First-principles data

r2SCAN meta-GGA predicts that P substituting for N in V3AsN [Cmcm] (1 in 6) has a lattice constant a of 3.201 Å, a lattice constant b of 10.10 Å, a lattice constant c of 7.584 Å, a mean distance from the doped site to its 6 nearest neighbours of 2.239 Å and a change in volume per atom of 3.553 %. HSE06 hybrid DFT gives N3WY [No. 15] a lattice constant a of 11.04 Å, a lattice constant b of 9.531 Å, a lattice constant c of 6.246 Å, a density of 6.856 g/cm³, a mean distance to the nearest neighbour of 1.916 Å and a β of the conventional cell of 111.9 °. r2SCAN+D3(BJ) gives substitutional silicon on the tin site (Si_Sn) in BiGaSnTe [No. 160] (sublattice concentration 1/7) a lattice constant a of 4.269 Å, a lattice constant c of 25.49 Å, a mean distance from the doped site to its 4 nearest neighbours of 2.594 Å and a change in volume per atom of -1.463 %. r2SCAN meta-GGA predicts that substitutional silicon on the gallium site (Si_Ga) in AgGaPt2 [No. 123] (sublattice concentration 1/8) has a lattice constant a of 2.889 Å, a lattice constant c of 7.356 Å, a mean distance from the doped site to its 12 nearest neighbours of 2.672 Å and a change in volume per atom of -0.259 %. r2SCAN meta-GGA predicts that substitutional iridium on the cobalt site (Ir_Co) in CsCl-type CoSc (sublattice concentration 1/16) has a lattice constant a of 3.142 Å, a mean distance from the doped site to its 8 nearest neighbours of 2.748 Å and a change in volume per atom of 0.957 %. r2SCAN meta-GGA predicts that La2Ag4ZnGa3 [P-4m2] has a lattice constant a of 4.464 Å and a lattice constant c of 10.59 Å. r2SCAN meta-GGA predicts that substitutional lutetium on the lanthanum site (Lu_La) (site 2 of 2) in Ge4La3Pt2 [No. 12] (16.7% Lu doping) has a lattice constant a of 11.31 Å, a lattice constant b of 4.340 Å, a lattice constant c of 8.501 Å, a mean distance from the doped site to its 12 nearest neighbours of 3.235 Å and a change in volume per atom of -2.428 %. r2SCAN meta-GGA predicts that substitutional barium on the calcium site (Ba_Ca) in As2CaTa [No. 166] (sublattice concentration 1/7) has a lattice constant a of 3.805 Å, a lattice constant c of 20.72 Å, a mean distance from the doped site to its 6 nearest neighbours of 3.063 Å and a change in volume per atom of 2.613 %. r2SCAN meta-GGA gives ramsdellite titania a lattice constant a of 9.403 Å, a lattice constant b of 2.960 Å and a lattice constant c of 4.887 Å. In experiments on it, a = 9.459, b = 2.958, c = 4.902 Å (diffraction, on the paper's own axes). r2SCAN meta-GGA predicts that substitutional hafnium on the titanium site (Hf_Ti) in NiScTi [No. 189] (sublattice concentration 1/9) has a lattice constant a of 6.340 Å, a lattice constant c of 4.389 Å, a mean distance from the doped site to its 2 nearest neighbours of 2.487 Å and a change in volume per atom of 1.222 %. r2SCAN meta-GGA predicts that substitutional lanthanum on the yttrium site (La_Y) in AgCRuY2 [No. 123] (sublattice concentration 1/12) has a lattice constant a of 5.022 Å, a lattice constant c of 3.874 Å, a mean distance from the doped site to its 2 nearest neighbours of 2.604 Å and a change in volume per atom of 1.372 %. r2SCAN meta-GGA gives Pb substituting for In in SrInB2O6 [R-3] (1 in 4) a lattice constant a of 5.012 Å, a lattice constant c of 17.29 Å, a mean distance from the doped site to its 6 nearest neighbours of 2.166 Å and a change in volume per atom of 0.314 %. r2SCAN meta-GGA predicts that LaMg4Sr3 [No. 123] has a lattice constant a of 4.137 Å, a lattice constant c of 16.55 Å, a density of 2.925 g/cm³, a mean distance to the nearest neighbour of 3.553 Å and a mean distance from Mg to its 8 nearest neighbours of 3.585 Å. r2SCAN meta-GGA predicts that TiCu6Al6 [C2/m] has a lattice constant a of 9.738 Å, a lattice constant b of 8.449 Å and a lattice constant c of 4.968 Å. r2SCAN meta-GGA predicts that substitutional hafnium on the scandium site (Hf_Sc) (site 2 of 3) in N6Sc5Y [No. 123] (sublattice concentration 1/20) has a lattice constant a of 3.240 Å, a lattice constant c of 13.69 Å, a mean distance from the doped site to its 6 nearest neighbours of 2.233 Å and a change in volume per atom of -0.096 %. r2SCAN meta-GGA predicts that substitutional nickel on the platinum site (Ni_Pt) (site 3 of 3) in P2Pt5 [No. 15] (3.33% Ni doping) has a lattice constant a of 10.86 Å, a lattice constant b of 5.401 Å, a lattice constant c of 7.435 Å, a mean distance from the doped site to its 10 nearest neighbours of 2.676 Å and a change in volume per atom of -0.700 %. r2SCAN meta-GGA predicts that substitutional rhenium on the germanium site (Re_Ge) in chalcopyrite ZGP (sublattice concentration 1/8) has a lattice constant a of 5.445 Å, a lattice constant c of 10.74 Å, a mean distance from the doped site to its 4 nearest neighbours of 2.281 Å and a change in volume per atom of -0.017 %. r2SCAN meta-GGA predicts that Au substituting for Ag (site 1 of 7) in NiAg11Sn4 [Pmm2] (1 in 22) has a lattice constant a of 4.756 Å, a lattice constant b of 5.863 Å, a lattice constant c of 10.50 Å, a mean distance from the doped site to its 12 nearest neighbours of 2.963 Å and a change in volume per atom of 0.066 %. r2SCAN meta-GGA gives O substituting for Cl in Ba2NCl [R-3m] (14.3% O) a lattice constant a of 4.123 Å, a lattice constant c of 22.16 Å, a mean distance from the doped site to its 6 nearest neighbours of 3.038 Å and a change in volume per atom of -1.191 %. r2SCAN meta-GGA predicts that C6Ta4TiW [No. 156] has a lattice constant a of 3.130 Å and a lattice constant c of 15.32 Å. r2SCAN meta-GGA predicts that substitutional nickel on the cobalt site (Ni_Co) in BCo6Zr2 [No. 225] (sublattice concentration 1/24) has a lattice constant a of 7.521 Å, a mean distance from the doped site to its nearest neighbour of 1.971 Å and a change in volume per atom of -0.021 %. r2SCAN meta-GGA gives Ge2Ni2Zr [No. 129] a lattice constant a of 3.842 Å, a lattice constant c of 9.889 Å, a density of 8.052 g/cm³, a mean distance to the nearest neighbour of 2.424 Å and a shortest distance between two atoms of 2.265 Å. r2SCAN meta-GGA predicts that GaIn6Sb7 [No. 1] has a lattice constant a of 4.597 Å, a lattice constant b of 10.27 Å and a lattice constant c of 11.25 Å. r2SCAN meta-GGA gives Y substituting for La (next to 4 Ag and 8 Si) in La2AgSi3 [Fmmm] (1 in 8) a lattice constant a of 8.385 Å, a lattice constant b of 8.821 Å, a lattice constant c of 14.47 Å, a mean distance from the doped site to its 12 nearest neighbours of 3.254 Å and a change in volume per atom of -1.476 %.